Simulation summary

| formula | symmetry | case | theory | remark | result | experimental value |
|---|---|---|---|---|---|---|
| TlBa2SbO6 | R-3, No. 148 | - | LDA | doubtful: the cell is unstable against strain in DFT | C11 137.9 GPa; C12 177.5 GPa; C13 90.59 GPa; C33 209.9 GPa; C44 -6.16 GPa | - |
| YRu2Cu3 | P6/mmm | - | PBEsol+DMFT | - | long-time d-shell moment in the paramagnet (maximum over sites) 0.201 μB; highest instantaneous on-site magnetic moment of the d electrons 1.517 μB; quasiparticle mass renormalisation 1.193 | - |
| ZrFeBC | P4/nmm | - | PBEsol | not the ground state | E_form -0.62 eV per atom | - |
| Nb2ScKO6 | I-42m, No. 121 | - | r2SCAN | - | density 5.004 g/cm³; average nearest-neighbor distance 2.108 angstrom; a 5.512 angstrom; unit-cell edge length c 7.992 angstrom; mean bond length between the Sc site and its 12 nearest neighbours 2.783 angstrom | - |
| HfAg2Cl6 | R-3, No. 148 | - | PET-MAD-S 1.6+D3(BJ) (machine-learned potential) | - | Hill-averaged shear modulus GH 7.42 GPa; Young's modulus E in the Hill approximation 19.90 GPa; C11 30.99 GPa; C12 17.57 GPa; C13 14.01 GPa; C33 34.13 GPa | - |
| Na3Ba3As2Bi | P-62m, No. 189 | under an applied pressure of 1.5 GPa | BEEF-vdW | - | hole effective mass mh* harmonically averaged over directions 0.265 m0 | - |
| MnK2S2 | Ibam, No. 72 | -1.5% [100] uniaxial strain | LAK | - | net spin moment 1.00 μB per atom | - |
| InGa2B2Sb5 | R3m | - | MACE-MPA-0 (machine-learned potential) | - | bulk elastic modulus 54 GPa | - |
| Cu4LaBa3 | P4/mmm, No. 123 | - | PET-OMat-S (machine-learned potential) | - | C44 9.32 GPa; Poisson's ratio νH in the Hill approximation 0.326; longitudinal wave velocity of the polycrystalline aggregate 2.755 km/s; transverse sound velocity vt of the polycrystalline aggregate 1.400 km/s; Debye temperature from elastic constants 151.8 K | - |
| PbMnTeO6 | P312, No. 149 | - | MS-B86bl | not the ground state | net spin moment 0.33 μB per atom | - |
| CoFe2Pd3 | Cm, No. 8 | - | MACE-MPA-0 (machine-learned potential) | - | E_form -0.02 eV per atom | - |
| SrReTeO6 | P312 | - | HSE06 | doubtful: the run may have ended in a false, metastable or unconverged electronic or spin state | computed bandgap energy 0.00 eV | - |
| ordered Sn0.625Ge0.375O | P4mm, No. 99 | under biaxial strain of -2.4% in the (001) plane | rev-vdW-DF2 | - | atomic volume 16.0 Å3/atom | - |
| GaAlS2Se | Cmc2_1, No. 36 | under biaxial strain of +1.6% in the (010) plane | rev-vdW-DF2 | - | hole effective mass mh* harmonically averaged over directions 0.562 m0; E(ε) − E(0) 4.824 meV per atom; direction-averaged in-plane stress σip (positive for tension) 2.368 GPa | - |
| Ga2Ru | P4/mmm, No. 123 | - | PBEsol | - | average DOS within approximately ±0.4 eV of the Fermi level 0.385 states/eV per atom; Hill-averaged shear modulus GH 72.75 GPa; Young's modulus E in the Hill approximation 187.2 GPa; maximum zone-centre phonon frequency ω_max of the modelled cell 321.3 cm^-1; Poisson's ratio νH in the Hill approximation 0.287; longitudinal wave velocity of the polycrystalline aggregate 5.501 km/s | - |
| dolomite (MgCaC2O6) | - | uniaxially strained by +1.6% along [11-20], zero transverse strain | r2SCAN | without LO-TO splitting | top zone-centre optical mode 1445 cm^-1 | unstrained MgCaC2O6 (R-3): highest zone-centre phonon 1441 cm⁻¹ (295 K, Raman) |